Calculations on Mo4Co2CuNi (Pmm2, orthorhombic) with r2SCAN yield a volume per atom of 13 Å3/atom.

Calculations on Cd3Zn5S4Se4 (P3m1) (at 2 GPa) with r2SCAN yield a volume per atom of 23 Å3/atom.

With r²SCAN+D3(BJ), we obtain for ThSi2-type YSi2 (I41/amd, tetragonal) ((001)-plane biaxial strain: +1.2%) a volume per atom of 19 Å3/atom. Experimentally, unstrained YSi2 (P6/mmm) has a volume of 17.71 Å³/atom (diffraction).

With PBEsol, we obtain for VAlF5 (Immm, orthorhombic) a volume per atom of 12 Å3/atom.

Calculations on zeta-Ta4C3 (R-3m, rhombohedral) with r²SCAN+rVV10 yield a volume per atom of 12 Å3/atom.

Calculations on LiHf2Cl6 (P-31m) (at 2 GPa) with AM05 yield a volume per atom of 20 Å3/atom.

With MACE-MPA-0 (machine-learned potential), we obtain for BaZrPbO5 (C2/c) (+0.5% biaxial strain in the (100) plane) a volume per atom of 18 Å3/atom.

Calculations on Ta2V3Rh (R-3m, rhombohedral) with BLYP yield a volume per atom of 16 Å3/atom.

Calculations on ScAgLi2 (Fm-3m, cubic) with WC yield a volume per atom of 17 Å3/atom.

Calculations on La2Ni4GaSi3 (P-4m2, tetragonal) with PBEsol yield a volume per atom of 16 Å3/atom.

Calculations on Ti6Al2C (Fm-3m, cubic) with SevenNet-0 (machine-learned potential) yield a volume per atom of 16 Å3/atom.

With r²SCAN+rVV10, we obtain for C2H6Zn (P21/c, monoclinic) a volume per atom of 9 Å3/atom. In experiments on it, the volume is 10.61 Å³/atom (150 K, diffraction).

With HSE06+D3(BJ), we obtain for V3S4Se2 (P3m1) a volume per atom of 18 Å3/atom.

Calculations on Ti2NbWC3 (Cm) with r2SCAN yield a volume per atom of 12 Å3/atom.

With LDA+SOC, we obtain for TiRhPtCu (Pmmm, orthorhombic) (under 6 GPa) a volume per atom of 13 Å3/atom.

With r²SCAN+D3(BJ), we obtain for C34H24Se2 (C2/c, monoclinic) a volume per atom of 10 Å3/atom.

Calculations on hcp Cu with PET-MAD-S 1.6 (machine-learned potential) yield a volume per atom of 11 Å3/atom. In the lab, Cu (Fm-3m) shows a volume of 11.50 Å³/atom (diffraction).

With PBEsol, we obtain for ScP (Pm-3m) a volume per atom of 17 Å3/atom. Experimentally, ScP (Fm-3m) has a volume of 18.74 Å³/atom (diffraction).

Calculations on Mg3In2Ge3 (Immm) with PBEsol yield a volume per atom of 21 Å3/atom.

Calculations on C15 NbCo2 (uniaxial [111] strain of -2.4%) with r²SCAN-L yield a volume per atom of 12 Å3/atom. In the lab, unstrained NbCo2 (Fd-3m) shows a volume of 12.95 Å³/atom (diffraction).

Calculations on RbCl2 (I4/mmm, tetragonal) ((110)-plane biaxial strain: +1.5%) with r²SCAN+D3(BJ) yield a volume per atom of 35 Å3/atom.

With PBEsol, we obtain for Hf2Ti2In (Pmmm) a volume per atom of 20 Å3/atom.

With PET-OMat-S (machine-learned potential), we obtain for WV3O8 (Cmmm, orthorhombic) ((001)-plane biaxial strain: +2%) a volume per atom of 11 Å3/atom.

Calculations on C6H10Cl4N4Pd (P-1) with r²SCAN+rVV10 yield a volume per atom of 12 Å3/atom.